Computed values

Q: What does PBEsol give for monoclinic Ni-Cu-Al compound NiCu$_3$Al$_3$ [Cm] (uniaxial strain ε = -0.75% along [010])?
A: The V/N is 12 Å³ per atom.

Task: estimate the PET-OMAD-S (machine-learned potential) result for rhombohedral indium gallium antimonide (InGa$_6$Sb$_7$) [R3m] (uniaxial strain ε = +2% along [11$\bar{2}$0]).
Answer: V/N 30 Å³ per atom

Task: estimate the PBE result for rhombohedral vanadium oxide (V$_2$O$_3$) [R$\bar{3}$m] (at 4 GPa).
Answer: V/N 17 Å³ per atom
Experimentally, V2O3 (R-3c) at ambient pressure has a volume of 9.88 Å³/atom (diffraction).

Task: estimate the PBE result for tetragonal Cu-Al-Sn compound CuAlSn [I4mm].
Answer: V/N 19 Å³ per atom

Task: estimate the PBE result for W4Cr [R-3m] (-3% biaxial strain in the (11-20) plane).
Answer: V/N 15 Å³ per atom

Q: What does RPBE give for MgSnN2 [P3m1]?
A: The V/N is 15 Å³ per atom.

Task: estimate the r2SCAN+D3(BJ) result for monoclinic ordered W$_{0.5}$Mo$_{0.5}$S$_{1.75}$Se$_{0.25}$ [Pm].
Answer: V/N 18 Å³ per atom

Task: estimate the PBE result for tetragonal ordered ZnS$_{0.8}$Te$_{0.2}$ [I$\bar{4}$m2].
Answer: V/N 22 Å³ per atom

Task: estimate the PBEsol result for tetragonal iron fluoride (FeF$_2$) [P4$_2$/mnm].
Answer: V/N 12 Å³ per atom
As measured, it has a volume of 12.17 Å³/atom (diffraction).

Q: What does PET-OMat-S (machine-learned potential) give for tetragonal lead iron mercury oxide (Pb$_2$FeHgO$_4$) [P4/mmm]?
A: The V/N is 19 Å³ per atom.

Task: estimate the PBE result for orthorhombic tungsten ruthenium oxide (WRuO$_4$) [Cmmm] (biaxially strained by +1% in the (010) plane).
Answer: V/N 11 Å³ per atom

Q: What does PBE give for rhombohedral yttrium scandium indium nitride (Y$_2$Sc$_2$InN$_5$) [R3m] (biaxially strained by -1.5% in the (11$\bar{2}$0) plane)?
A: The V/N is 13 Å³ per atom.

Q: What does MACE-MPA-0 (machine-learned potential) give for cubic potassium thallium chromium fluoride (KTlCr$_2$F$_6$) [Fm$\bar{3}$m] (biaxially strained by +3% in the (001) plane) (remark: doubtful: this method may have relaxed the cell to another structure than the given one)?
A: The V/N is 16 Å³ per atom.

Q: What does r2SCAN+rVV10 give for rhombohedral ordered Cd$_{0.5}$Zn$_{0.5}$Se [R3m]?
A: The V/N is 25 Å³ per atom.

Task: estimate the PBEsol result for γ-Li$_2$BeSiO$_4$ (biaxially strained by -1% in the (001) plane).
Answer: V/N 9 Å³ per atom
Experimentally, unstrained Li2BeSiO4 (Pc) has a volume of 8.88 Å³/atom (diffraction).

Q: What does PET-OMAD-S (machine-learned potential) give for monoclinic ordered Sb$_{0.5}$P$_{0.5}$AsGa [Cm]?
A: The V/N is 24 Å³ per atom.

Task: estimate the PBE result for GeSi5N8 [I-4].
Answer: V/N 10 Å³ per atom

Q: What does PBE give for Hf2Ti3N5 [I4/mmm] (+1.2% uniaxial strain along [001])?
A: The V/N is 11 Å³ per atom.

Q: What does MACE-MPA-0 (machine-learned potential) give for AuCuO [Cmme] (remark: doubtful: it relaxed to a cell whose proportions differ from the given one's by over 8%)?
A: The V/N is 15 Å³ per atom.

Q: What does rev-vdW-DF2 give for trigonal Ga$_4$B$_2$N$_3$P$_3$ [P3m1]?
A: The V/N is 13 Å³ per atom.

Q: What does r2SCAN+D3(BJ) give for monoclinic ordered SnPtS$_{3.5}$Se$_{0.5}$ [Cm] (uniaxial strain ε = -3% along [100])?
A: The V/N is 21 Å³ per atom.

Q: What does LDA give for hexagonal ordered KCd$_{0.5}$Zn$_{0.5}$As [P$\bar{6}$m2]?
A: The V/N is 26 Å³ per atom.

Q: What does CHGNet 0.3.0 (machine-learned potential) give for cubic Ag-Ni-Al compound AgNi$_2$Al [F$\bar{4}$3m] (at 3 GPa)?
A: The V/N is 13 Å³ per atom.

Task: estimate the PBE result for monoclinic Pb$_2$P$_2$S$_7$ [C2] (remark: doubtful: it relaxed to a cell whose proportions differ from the given one's by over 8%).
Answer: V/N 27 Å³ per atom